Within SCAN, MnGe2O5 [No. 2] (in the HgGe2O5 lattice) is found to have a maximum site-projected spin moment of 4.567 Bohr magnetons.
Experiment gives C10H14FeN4O12 (P-1) at ambient pressure a volume of 9.23 Å³/atom (292 K, diffraction). Within rVV10, C10H14FeN4O12 [No. 2] (at 8 GPa) (remark: doubtful: two programs disagree under rVV10) is found to have a volume per atom of 7.4 Å³/atom.
NaCaP [No. 216] was studied in N12, where its G_Hill equals 25.26 GPa, its E_VRH equals 63.07 GPa, its elastic stiffness coefficient c11 equals 82.61 GPa, its elastic stiffness coefficient c12 equals 21.39 GPa and its elastic stiffness coefficient c44 equals 22.21 GPa.
Within PBEsol, HfTi2Se6 [No. 12] (ε_biax = -2.4% in the (001) plane) is found to have a density of states N(E) averaged over approximately E_F ± 0.2 eV of 0.479 states/eV per atom, an energy difference ΔE with respect to the unstrained lattice of 6.427 meV atom⁻¹ and an average in-plane stress (tensile positive) of -1.818 GPa.
LuVPO [No. 51] (in the LuVAsO lattice) was studied in WC, where its net magnetization equals 0.00 μ_B/atom.
Within LAK, Sc3Ga3WO12 [No. 146] is found to have a calculated minimum direct band gap of 3.995 eV.
Within rVV10, CS2 [C2/c] is found to have a bulk modulus B of 8 GPa.
Experimentally, unstrained In2Te3 (sphalerite, high-temperature, F-43m) has a band gap of 1.0 eV (298 K, approximate). diindium tritelluride [No. 36] (+1% (001) biaxial strain, out-of-plane dimension fixed) was studied in HSE12, where its calculated E_g equals 1.00 eV.
Within PBEsol+DMFT, RuBi2AlO6 [No. 148] is found to have a largest long-lived d-shell local moment in the paramagnetic state of 0.894 Bohr magnetons and a largest instantaneous d-shell magnetic moment of 1.363 Bohr magnetons.
C6H16ClIN2Zn [No. 15] (at 2 GPa) was studied in LDA, where its calculated E_g equals 4.57 eV.
In the lab, HgCN2 (P21/c) at ambient pressure shows a volume of 15.25 Å³/atom (diffraction). HgCN2 [P21/c] (at 4 GPa) was studied in rev-vdW-DF2, where its volume per atom equals 13.9 Å³/atom.
Within HSE06, ZrTiPd2Si2 [No. 160] (ε_biax = +1.6% in the (11-20) plane) is found to have a calculated minimum direct band gap of 1.603 eV, a median ħω of optical transitions of 3.449 eV, an energy difference ΔE with respect to the unstrained lattice of 7.052 meV atom⁻¹ and an average in-plane stress (tensile positive) of 4.127 GPa.